Simulation summary

Calculations on KZn4(BO3)3 [P2/c] with r²SCAN+D3 yield a mean atomic volume of 12.4 Å^3/atom. When KZn4(BO3)3 (P2/c) is measured, the volume is 12.70 Å³/atom (diffraction).
Calculations on Dy3Ga5O12 garnet with r²SCAN0 (remark: 4f levels left out) yield a calculated VBM–CBM gap of 6.60 eV.
Calculations on tetragonal VMoO5 (vanadyl molybdate) [P4/n] with r²SCAN0 (remark: in its own antiferromagnetic order) yield a total magnetic moment per atom of 0.00 μ_B/atom.
Calculations on tetragonal Cu2ZnSnSe4 (CZTSe) [I-42m] with r²SCAN+rVV10 yield a calculated VBM–CBM gap of 0.00 eV. In experiments on Cu2ZnSnSe4 (I-4), the band gap is 1.04 eV.
Calculations on ZnWO4 [P2/c] with RPBE (remark: it relaxed far from the starting structure) yield a B0 of 27 GPa. In the lab, it shows a bulk modulus of 145 GPa (wolframite, powder, high-pressure x-ray diffraction).
Calculations on zinc-blende beryllium telluride with AM05 yield a formation energy from the elements of -0.32 eV atom⁻¹.
With B3LYP, we obtain for rock-salt europium sulfide a total magnetic moment per atom of 3.50 μ_B/atom. In the lab, it shows a saturation moment per atom of 3.44 μB (NaCl type, 0 K).
With HSEsol, we obtain for rock-salt strontium sulfide [Fm-3m] a static dielectric constant ε0 of 10.4. Experimentally, SrS (Fm-3m) has a static permittivity of 9.4.
With BLYP, we obtain for cubic CoP3 (cobalt triphosphide) [Im-3] a formation energy from the elements of -0.38 eV atom⁻¹. When it is measured, the formation enthalpy is -64 kcal/mol (298 K).
With revPBE, we obtain for BaCuB2O5 [C2] a static dielectric constant ε0 of 10.8. Experimentally, it has a static permittivity of 7.3 (ceramic, microwave frequency).
With DFT-PBE, we obtain for TlPbI3 [Cmcm] a lattice constant b of 15.493 Å and a c-axis lattice parameter of 11.991 Å. In experiments on it, a = 4.622, b = 14.871, c = 11.814 Å (295 K, powder X-ray diffraction, on the paper's own axes).
Calculations on monoclinic SrLiBO3 [P21/c] with optB86b-vdW yield a mean atomic volume of 11.7 Å^3/atom. When SrLiBO3 (P21/c) is measured, the volume is 11.64 Å³/atom (diffraction).
With HSEsol, we obtain for 2-manganese tetraphosphide [P-1] a calculated minimum direct band gap of 1.71 eV. Measurements on MnP4 (monoclinic 8-layer (8L), C2/c) find a band gap of 0.28 eV (single crystal, thermal gap, twice the resistivity activation energy, resistivity vs temperature).
With BEEF-vdW, we obtain for rock-salt EuTe [Fm-3m] a lattice constant a of 6.658 Å. When it is measured, a = 6.598 Å (rock salt, bulk).
With MS2, we obtain for 1T-TiTe2 [P-3m1] a formation energy from the elements of -0.75 eV atom⁻¹. Measurements on TiTe2 (P-3m1) find a formation enthalpy of -50.9 kcal/mol.
With LAK, we obtain for rock-salt lithium hydride a lattice constant a of 4.020 Å. In experiments on it, a = 4.08 Å (NaCl type, 298 K).